Computed values

When Zr2TaSb (zirconium tantalum antimonide) (space group P4/mmm) is calculated with WC, the electronic density of states near the Fermi level (within about 0.4 eV) is 0.688 states/eV per atom. We ran DFT-r2SCAN on Ca2MgGa7 (space group P-4m2) and found that its calculated band gap is 0.0 eV. When YGaGe (yttrium gallium germanide) (space group P2/m) ((1,1) superlattice) is calculated with DFT-PBEsol, the electronic density of states near the Fermi level (within about 0.4 eV) is 0.385 states/eV per atom. When the Nb-Cu-Ni compound NbCuNi (space group Pma2) ((2,2) superlattice) is calculated with DFT-r2SCAN, the electronic density of states near the Fermi level (within about 0.4 eV) is 1.267 states/eV per atom. We ran RPA@r²SCAN on the Sc-Cu-Al compound Sc2CuAl3 (space group P3m1) and found that its E_f is -0.4 eV per atom. We ran DFT-PBEsol on Sc4Fe4Si3Ge (space group Pm) and found that its electronic density of states near the Fermi level (within about 0.4 eV) is 1.012 states/eV per atom. We ran DFT-HSE06 on cubic perovskite TiCaO3 (remark: doubtful: two programs disagree under PBEsol) and found that its 193 nm extinction coefficient is 1.564. We ran HISS on MgAgAs-type PdYbSb and found that its average volume per atom is 24 Å³ per atom. When PdYbSb (F-43m) is measured, the volume is 22.58 Å³/atom (diffraction).